Computed values

SevenNet-l3i5 (machine-learned potential) run on ordered Mg0.5Zn0.5F2 (Cmmm) finished: formation energy = -2.96 eV per atom
HSE06@PBE run on Li3GaAl2O6 (C2/m), point defect V_O⁰ (next to 1 Al, 2 Ga and 3 Li), simulation box of 36 atoms finished: calculated widest gap near the Fermi level = 4.386 eV, calculated gap between filled and empty levels = 4.386 eV
WC run on NaLuS2 (R-3m), point defect As_S, on 1 of 14 sublattice sites finished: calculated widest gap near the Fermi level = 1.471 eV, calculated gap between filled and empty levels = 0.000 eV
WC run on Pb2HfZrS6 (Pmc21) (remark: doubtful: it includes the strain energy of another functional's geometry) finished: formation energy = -1.17 eV per atom
LDA run on HfZrSe4 (P-3m1), Cl substituting for Se (site 4 of 4), 1 in 24 (remark: doubtful) finished: net spin moment of the cell = 0.357 μB, largest spin moment on one atom = 0.043 μB
PBE+D3(BJ) run on Al2Se2ClBr (Pmm2), under -1.2% of biaxial strain in the (001) plane (on the ordered crystal's own axes) finished: lattice constant a = 3.487 Å, lattice constant b = 5.110 Å, lattice constant c = 7.498 Å
PET-OMat-S (machine-learned potential) run on HfTaNb4N6 (Amm2), neutral Nb vacancy (site 2 of 4), 24-atom cell, from the pure elements finished: formation energy = 1.22 eV
MACE-MPA-0 (machine-learned potential) run on ordered W0.25Mo0.75Se0.75Te1.25 (P3m1), point defect V_Se⁰ (site 3 of 3), 36-atom cell, μi = μi(pure element) (remark: doubtful: it includes the strain energy of another functional's geometry) finished: formation energy = 2.63 eV
rev-vdW-DF2 run on Cu2AlGaS4 (I-4) finished: energy of mixing from CuAlS2 and CuGaS2 in the I-42d structure = 1.452 meV/atom
AM05 run on GaAlP2 (P-4m2), neutral P-on-Al antisite, 32-atom cell, from the pure elements (remark: doubtful: it includes the strain energy of another functional's geometry) finished: formation energy = 3.00 eV
PBEsol run on ordered Ga0.5Al0.5N (P3m1), point defect C_N (site 6 of 6), on 1 of 24 sublattice sites finished: substitution energy = 3.90 eV
HSE06@PBE run on (100) t-HfO2 surface, 8.9 Å thick finished: calculated band gap = 4.88 eV [expt.: bulk HfO2 (P21/c): band gap 5.9 eV]
PBEsol run on Ga4Al2P3N3 (C222) (remark: doubtful) finished: mean electronic relative permittivity = 9.002, long-wavelength refractive index (mean over directions) = 3.000
PBE run on ordered Sc0.5Al0.5N (R-3m) finished: volume = 10.0 Å³ per atom
PET-OMat-S+D3(BJ) (machine-learned potential) run on In3Se2S (Cm) (remark: without LO-TO splitting) finished: highest zone-center phonon frequency = 286 cm⁻¹
PW91 run on (10-10) 4H-SiC surface (P63mc), H-terminated 8.0 Å slab finished: ionization potential = 5.08 eV
PBEsol run on LiAgTa2O6 (R3), point defect Sn_Ta (site 1 of 2), on 1 of 8 sublattice sites finished: largest spin moment on one atom = 0.154 μB
HSEsol run on Si-I finished: calculated band gap = 1.13 eV [expt.: band gap 1.11 eV (diamond, 298 K)]
PBEsol run on YSc2InN4 (R-3m) finished: formation energy = -1.45 eV per atom
optB88-vdW run on 2H-SnS2, 2D sheet, 3L finished: calculated band gap = 1.39 eV [expt.: SnS2 (P-3m1): band gap 2.27 eV (monolayer)]
LDA run on alpha-SnO (P4/nmm) finished: formation energy = -1.39 eV per atom [expt.: formation enthalpy -285.8 kJ/mol (romarchite)]
GFN1-xTB (tight binding) run on GaAl2As3 (Imm2) finished: bulk modulus = 63 GPa
r2SCAN run on In2GaAl3N6 (P3m1) finished: calculated widest gap near the Fermi level = 1.237 eV, calculated gap between filled and empty levels = 1.237 eV
PBE run on (010) ordered NbAs0.5P0.5 surface (Imm2), 5.1 Å thick finished: density of states within about 0.2 eV of the Fermi level = 0.972 states/eV per atom